Calculated properties

Within DFT (PBE), Ba3HfF10 (space group Pmmm) is found to have a formation energy of -3.8 eV per atom.
Within DFT (PBEsol), Bi₂GaTl (space group P4/mmm, #123) (+1% biaxial strain in the (001) plane) is found to have a cell volume per atom of 28 Å3/atom.
SnSi₃ (space group P4̄m2, #115) was studied in DFT (PBE), where its cell volume per atom equals 24 Å3/atom.
AlIn2Ga3As6 (space group Cm) (+2.4% shear strain between [001] and [010]) was studied in GLLB-SC, where its calculated E_g^dir equals 0.505 eV.
Within GLLB-SC, Cd2ZnCl6 (space group C2/m) (+1.6% biaxial strain in the (010) plane, other dimensions held) (remark: doubtful) is found to have a hole effective mass m_h* harmonically averaged over directions of 2.287 m_e.
In experiments on unstrained SrFBr (P4/nmm), a = 4.218, c = 7.337 Å. matlockite-type SrFBr (space group P4/nmm) (-3% uniaxial strain along [110]) was studied in DFT (PBE) (remark: doubtful), where its unit cell dimension c equals 7.849 angstrom and its mean strain normal to the load axis equals 1.751 %.
Within PET-OMat-S (machine-learned potential), PtTi₃Si₄ (space group Pm, #6) is found to have a bulk modulus K of 140 GPa.
A freestanding sheet of BiSbTe₃ (+6% biaxial strain in its plane) was studied in HSE06@PBE (remark: doubtful), where its ionization energy equals 5.6 eV.